GLLB-SC predicts that defect chalcopyrite CdAl2Se4 (space group I-4) (remark: doubtful) has a harmonic mean of the directional hole effective masses of 0.521 mₑ.
DFT (r2SCAN) gives CuAgBrI (space group P3m1, #156) an atomic volume of 28.6 Å3/atom.
Experimentally, unstrained Mn2CaSb2 (P-3m1) has an ordered moment of 3.4 μB (for Mn, neutron diffraction). LDA (VWN) gives Mn2CaSb2 (space group P-3m1, #164) (biaxially strained by +3% in the (0001) plane, cell otherwise fixed) (remark: not the ground state) a D(E) averaged from about 0.2 eV below to about 0.2 eV above EF of 1.347 states/eV per atom, a spin polarization ratio near the Fermi energy of -47.02 % and a highest spin magnetic moment among all atomic sites of 3.130 μB.
MS2 predicts that Sr2ScBiSn2O9 (space group Cmmm) has a harmonic mean of the directional hole effective masses of 1.383 mₑ.
WC gives CsRbMgI4 (space group Cmmm) (remark: doubtful: it includes the strain energy of another functional's geometry) a total-energy difference E − E(ordered I4mm) of -0.045 meV per atom.
DFT (r2SCAN) gives V2Ti2Si2C (space group Cm, #8) (at 6 GPa) a calculated energy band gap of 0.00 eV.
DFT (PBEsol) predicts that ordered Al0.5Ga0.5 (space group R-3m, #166) has an atomic volume of 16.7 Å3/atom.
TASK gives ZrCaO3 (space group P4/mbm, #127) (remark: doubtful) a harmonic mean of the directional hole effective masses of 0.783 mₑ.
r2SCAN+D3(BJ) gives HgK2SiSSe3 (space group Cm, #8) a calculated smallest direct gap of 1.446 eV.
revTPSS predicts that AgCrNb2 (space group P4/mmm, #123) (remark: doubtful: it relaxed to a cell whose proportions differ from the given one's by over 8%) has an atomic volume of 16.2 Å3/atom.
MACE-MPA-0 (machine-learned potential) gives Mn3Al3SiGe2 (space group Aem2) an atomic volume of 12.6 Å3/atom.
r2SCAN+rVV10 predicts that ZnGeIn2O5 (space group P3m1) has a conduction-band effective mass of 0.23 mₑ.